First-principles data

formula & space group & system & method & remark & result & measured \\
\hline
Ca2Bi2O7 & C2/m, monoclinic & - & DFT-HSE06 & - & theoretical smallest direct gap 2.683 eV & - \\
Rb2InBiCl6 & R3, rhombohedral & - & DFT-PBEsol & - & single-crystal elastic constant C33 15.48 GPa; single-crystal elastic constant C44 8.04 GPa; VRH Poisson's ratio 0.362; longitudinal wave speed c_L in a polycrystal 2.603 km s⁻¹; shear sound speed (polycrystalline) 1.209 km s⁻¹; Debye temperature derived from elastic moduli 124.8 K & - \\
TaMnIr2 & I-4m2 & - & rMS-RPBEl & not the ground state & atomic volume 14 Å3/atom & - \\
Mo2PtRh & Cmmm, orthorhombic & - & HISS & - & theoretical bandgap 0.0 eV & - \\
chalcopyrite CuAlSe2 & - & +2.25% [110] uniaxial strain, lateral dimensions fixed & LC-ωPBE & - & lowest ω_opt(Γ) (< 0 if imaginary) 67.84 cm-1 & - \\
CaTiN2 & I-42d, tetragonal & - & DFT-PBEsol & without LO-TO splitting & ω_max(Γ) 797 cm-1 & - \\
BaSrAuP & F-43m, cubic & - & PBEsol+D3(BJ) & - & heat of formation -1.0 eV per atom & - \\
ordered Ga0.25Al0.75N & Amm2, orthorhombic & +2% [100] uniaxial strain, lateral dimensions fixed & DFT-r2SCAN & - & theoretical smallest direct gap 3.788 eV & Ga0.25Al0.75N (alloy, wurtzite, P63mc): band gap = 5.25 eV (film, 300 K, deep-UV photoluminescence) \\
VPt5 & Cmmm, orthorhombic & same cell size and shape as TiPt5 & DFT-r2SCAN & - & density of states N(E) averaged over approximately E_F ± 0.2 eV 1.074 states/eV per atom; spin polarisation in the vicinity of the Fermi level 29.28 %; maximum site-projected spin moment 1.514 μ_B & - \\
Mn4Pd4BiSb3 & P-43m, cubic & - & DFT-PBEsol & - & heat of formation -0.1 eV per atom & - \\
HfTaNbC2 & Imm2 & +1% biaxial strain in the (001) plane & DFT-HSE06 & - & theoretical bandgap 0.0 eV & - \\
Ga3PSb2 & I-4m2, tetragonal & - & DFT-r2SCAN & - & atomic volume 26 Å3/atom & - \\
RuRhGa2 & P4/mmm, tetragonal & - & PET-OMat-S (machine-learned potential) & - & heat of formation -0.5 eV per atom & - \\
In3Bi2 & P-3m1, trigonal & - & r2SCAN+SOC & - & density of states N(E) averaged over approximately E_F ± 0.2 eV 0.433 states/eV per atom & - \\
Ge3S5Se & Cm, monoclinic & +1% (001) biaxial strain & r2SCAN+rVV10 & - & theoretical bandgap 0.5 eV & - \\
ordered In0.5Al0.5ScSb2 & R3m, rhombohedral & same cell size and shape as InGa2AlSb4 & HISS & - & theoretical bandgap 1.2 eV & - \\